WPt<sub>2</sub>Ni in I4/mmm, #139 | HISS (remark: without LO-TO splitting) | highest phonon wavenumber at q = 0 (without LO–TO splitting) 232 cm⁻¹
cadmoselite (cadmium selenide) | B3PW91 | calculated smallest direct gap 1.661 eV; vs lab value: band gap = 1.75 eV (wurtzite, 300 K)
HgZn<sub>5</sub>Te<sub>6</sub> in C222, #21 | DFT-r2SCAN | effective mass of electrons 0.09 m_0
K<sub>3</sub>RbBeAs<sub>2</sub> in R3m, #160 | DFT-PBEsol | stiffness matrix element C33 43.10 GPa | stiffness matrix element C44 4.65 GPa | Poisson's ratio (Hill) 0.291 | longitudinal sound speed in the polycrystalline material 3.308 km/s | transverse sound velocity v<sub>t</sub> of the polycrystalline aggregate 1.795 km/s | Debye characteristic temperature from elastic data 183.3 K
CdGeN2 in I-42d | DFT-r2SCAN | mass per unit volume 6.734 g/cm3 | mean distance to the closest neighbouring atom 1.968 angstrom | length of lattice vector a 4.933 angstrom | c 8.638 angstrom | avg. NN distance at the Cd site (4 neighbors) 2.273 angstrom
Ta<sub>4</sub>WMoPt<sub>2</sub> in Amm2, #38 | DFT-r2SCAN | calculated band gap 0.00 eV
Pb<sub>4</sub>At<sub>5</sub>I<sub>3</sub> in Cm, #8 | r2SCAN+rVV10 | effective mass of electrons 0.26 m_0
NbPt2Se4Te2 in C2/m | DFT-HSE06 | calculated band gap 0.00 eV
In<sub>3</sub>PAs<sub>2</sub> in P3m1, #156 | DFT-PBEsol | ΔE<sub>f</sub> -0.20 eV per atom
L21 MnCu<sub>2</sub>Al | MACE-MPA-0 (machine-learned potential) | cell volume per atom 13.1 Å³ per atom; vs lab value: volume = 13.17 Å³/atom (diffraction)
CaRh2O6 in P-31m | DFT-r2SCAN (remark: doubtful) | cell volume per atom 12.6 Å³ per atom
OsOI<sub>2</sub> in Immm, #71 | r2SCAN+rVV10 | density of electronic states g(E) within roughly 0.2 eV on either side of the Fermi level 0.360 states/eV per atom | Fermi-surface average of v<sub>F</sub> 5.971 10⁵ m/s
Nb4InAlC2 in P-6m2 | DFT-r2SCAN | ΔE<sub>f</sub> -0.58 eV per atom
Pb<sub>3</sub>SnO<sub>6</sub> in R-3, #148, at 1.5 GPa | PBEsol0 | calculated band gap 2.60 eV
Ti<sub>2</sub>RhPtGa<sub>2</sub> in P-6m2, #187, biaxial ε<sub>∥</sub> = +2.4%, (0001) plane | DFT-HSE06 | frequency of the lowest Γ-point optical mode (negative values denote imaginary frequencies) 67.76 cm⁻¹
L12 NbIr<sub>3</sub>, +2.25% (001) biaxial strain, out-of-plane dimension fixed | DFT-PBEsol | density of electronic states g(E) within roughly 0.2 eV on either side of the Fermi level 0.425 states/eV per atom | Fermi-surface average of v<sub>F</sub> 5.769 10⁵ m/s | strain energy per atom 34.68 meV atom⁻¹ | mean in-plane stress σ<sub>∥</sub> (positive = tensile) 15.94 GPa